{"formula": "BaF7GaZn", "sg": "#14", "case": "gap: HSE06, wavelength: 589, thickness: 500", "xc": "r2SCAN with independent particles and HSE06's gap, at long wavelengths", "index of refraction n(λ → ∞) at the independent-particle level": 1.505, "long-wavelength birefringence in the independent-particle approximation": 0.012}
{"formula": "ScAlO3 (scandium orthoaluminate)", "sg": "#185", "xc": "Boltzmann equation in r2SCAN", "relative coherence contribution to the lattice thermal conductivity at 300 K (BTE, r2SCAN) [%]": 5.71, "highest-to-lowest directional ratio of lattice thermal conductivity κ_l at 300 K obtained by solving the BTE with r2SCAN force constants": 1.05, "lattice thermal conductivity along the least conductive direction at 300 K (BTE, r2SCAN) [W/m·K]": 17.29, "mean phonon Γ/ω at 300 K (r2SCAN BTE) [%]": 1.29, "average lattice thermal conductivity at 300 K (r2SCAN) [W/m·K]": 17.6}
{"formula": "ordered Hf0.25Ti0.75N", "sg": "#221", "xc": "r²SCAN", "shear modulus [GPa]": 189, "Young's modulus of elasticity [GPa]": 467}
{"formula": "Cr4MnS8Zn", "sg": "#216", "xc": "r²SCAN", "shear modulus [GPa]": 42}
{"formula": "B2 RuSc", "xc": "r²SCAN", "shear modulus [GPa]": 57, "Young's modulus of elasticity [GPa]": 153, "experiment": "Young's modulus = 155 GPa (B2)"}
{"formula": "CsCo3O6", "sg": "C2/m", "xc": "r²SCAN", "calculated energy gap [eV]": 0.00}
{"formula": "PtSnZr", "sg": "#216", "case": "temperature: 300, mass of: Pt, mass: 105.0", "xc": "Boltzmann equation in r2SCAN, with Pt's mass set to 105", "Tr(κ_ph)/3 at T = 300 K from the phonon Boltzmann equation at the r2SCAN level, with one atomic species assigned a different mass [W/m·K]": 18.25, "r2SCAN Boltzmann-transport lattice thermal conductivity κ_l along the best-conducting direction at 300 K after mass substitution on one element [W/m·K]": 18.25, "minimum over directions of the lattice thermal conductivity κ_l at 300 K from r2SCAN Boltzmann transport with mass substitution on one element [W/m·K]": 18.25, "lattice thermal conductivity anisotropy κ_max/κ_min at 300 K with one element's mass changed (BTE, r2SCAN)": 1.00, "orientationally averaged lattice thermal conductivity κ_l at 300 K with monoisotopic elements and mass substitution on one species (Peierls–Boltzmann equation, r2SCAN) [W/m·K]": 19.34, "average phonon linewidth-to-frequency ratio at 300 K from the r2SCAN Boltzmann transport equation with the mass of one element modified [%]": 0.41}
{"formula": "TmPtGe2", "sg": "Immm", "xc": "r²SCAN", "spectral width of the hyperbolic region [eV]": 0.00, "C* value in CIELAB colour space": 0.0, "L*": 75, "CIELAB red–green component": 0.00, "b* color value (+ yellow, − blue)": 0.0, "plasma energy (minimum over polarisation directions) [eV]": 2.41}
{"formula": "NOTi6", "sg": "#163", "xc": "linear response in r2SCAN", "electron-phonon coupling constant λ": 0.27}
{"formula": "CsIn5S8", "sg": "#12", "xc": "perturbation theory (r2SCAN)", "high-frequency dielectric constant ε_∞ used in the AMSET calculation": 6.4}
{"formula": "MgB4 (magnesium tetraboride)", "sg": "#62", "xc": "Meep, on r2SCAN+rVV10 with the gap of HSE06", "metalens zone efficiency at 365 nm [%]": 12.3}
{"formula": "GeN4SnZn2", "sg": "#7", "xc": "r²SCAN", "calculated energy gap [eV]": 1.29}
{"formula": "CaIn4", "sg": "#12", "xc": "r2SCAN+rVV10", "charge-current spin polarization P_j (majority spin positive) [%]": 0.00, "r.m.s. velocity on the Fermi surface [10⁵ m/s]": 6.80, "smallest principal plasma frequency [eV]": 2.88, "resistivity–MFP product [10⁻¹⁶ Ω m²]": 29.1, "product of bulk resistivity and mean free path along the most favourable axis [10⁻¹⁶ Ω m²]": 24.9, "resistivity–mean free path product along the least favorable axis [10⁻¹⁶ Ω m²]": 39.7}
{"formula": "CsRh4Sb12", "sg": "Im-3", "case": "(100) surface", "xc": "r²SCAN", "surface energy per unit area [J/m²]": 0.72}
{"formula": "ZnInGaO4 (IGZO)", "sg": "#160", "xc": "HSE", "calculated lowest direct bandgap [eV]": 2.99, "calculated band gap with SOC [eV]": 2.98, "experiment": "ZnInGaO4 (R-3m): band gap = 3.27 eV (powder, optical gap)"}
{"formula": "double perovskite CaO6Sr2U", "case": "temperature: 300", "xc": "Boltzmann equation in PBEsol", "isotropic average of κ_ph at T = 300 K from the Peierls-Boltzmann equation at the PBEsol level [W/m·K]": 2.66, "lowest directional κ_L at 300 K from the PBEsol phonon Boltzmann transport equation [W/m·K]": 2.47, "PBEsol-BTE phonon thermal conductivity anisotropy factor (maximum/minimum) at T = 300 K": 1.18, "average phonon linewidth-to-frequency ratio at 300 K from the Boltzmann transport equation with PBEsol [%]": 3.91, "coherence fraction κ_C/κ_L at 300 K (PBEsol, BTE) [%]": 14.46}
{"formula": "Ti3TeS5", "sg": "P3m1", "xc": "r2SCAN+rVV10", "volume per atom [Å³ per atom]": 20.6}
{"formula": "ε-Fe2N-type tungsten hemicarbide", "xc": "the Boltzmann equation for a metal (r2SCAN, scaled by Ziman's formula, with PBEsol's spin-orbit correction)", "electron-phonon resistivity at 77 K in the Ziman approximation [micro-ohm cm]": 10.54}
{"formula": "tetragonal molybdenum monoboride", "xc": "r²SCAN", "volume per atom [Å³ per atom]": 10.3, "experiment": "volume = 10.23 Å³/atom (diffraction)"}
{"formula": "alpha-spodumene (AlLiO6Si2)", "xc": "HSE", "calculated energy gap [eV]": 7.54}
{"formula": "ZrMo2O8 (zirconium(IV) molybdate)", "sg": "#163", "xc": "r2SCAN+rVV10", "vertical energy gap from the conduction band edge to the next band up [eV]": 0.00, "smallest separation ΔE_min to the next band for near-edge hole states [eV]": 0.00, "smallest principal effective mass of holes [m_0]": 5.76, "highest hole effective mass in any crystal direction [m_0]": 14.16, "splitting between the spin-up and spin-down valence band maxima [eV]": 0.00, "separation ΔE between the top valence band and the next lower band at the hole band edge [eV]": 0.01}
{"formula": "VCo4Zn3", "sg": "P4/mmm", "case": "double counting: fixed, bands: r2scan, kelvin: 600", "xc": "r2SCAN+DMFT at 600 K with a fixed double counting", "remark": "with mostly assumed scattering", "DMFT-calculated S²/ρ in the PM phase at 600 K [μW/(cm K²)]": 0.1, "paramagnetic DMFT electronic thermal conductivity at 600 K [W/m·K]": 19.6}
{"formula": "Mn (elemental manganese)", "sg": "#229", "case": "(411) surface", "xc": "r²SCAN", "workfunction [eV]": 3.75, "experiment": "Mn (bcc): work function = 4.1 eV"}
{"formula": "ordered In0.5Ga0.5N", "sg": "#33", "xc": "HSE", "HSE06 hole DOS mass [m_0]": 2.04, "hole Fermi surface complexity factor (HSE06)": 1.7, "hole mass m_h along the lowest-mass direction with the HSE06 hybrid functional [m_0]": 1.34, "HSE06 hole effective mass along the heaviest direction [m_0]": 1.54, "minimum vertical separation between the two highest valence bands near the VBM (HSE06) [eV]": 0.01, "assured p-type complexity factor at the HSE06 level": 1.7}
{"formula": "Li4Pt2Th", "sg": "#136", "xc": "r²SCAN", "E_form [eV atom⁻¹]": -0.64}
{"formula": "GaInSSe", "sg": "#164", "xc": "HSE", "calculated energy gap [eV]": 1.70}
{"formula": "La4O4S3", "sg": "#38", "xc": "HSE", "net magnetization [Bohr magnetons per atom]": 0.00}
{"formula": "MgTi3N4", "sg": "Pm-3m", "case": "spin-orbit: if heavy", "xc": "linear response in r2SCAN", "electron-phonon coupling constant λ": 0.50}
{"formula": "La2MoO6", "sg": "#142", "xc": "r²SCAN", "lattice thermal conductivity along the most conductive direction at 300 K (BTE, r2SCAN) [W/m·K]": 3.44}
{"formula": "C3Nb2V", "sg": "#12", "case": "(101) surface", "xc": "r²SCAN", "surface energy per unit area [J/m²]": 1.51}
{"formula": "B2Co5Ga", "sg": "#71", "xc": "r²SCAN", "E_form [eV atom⁻¹]": -0.11}
{"formula": "O7W2Y2", "sg": "#88", "xc": "r2SCAN+U", "shear modulus [GPa]": 91, "Young's modulus of elasticity [GPa]": 238}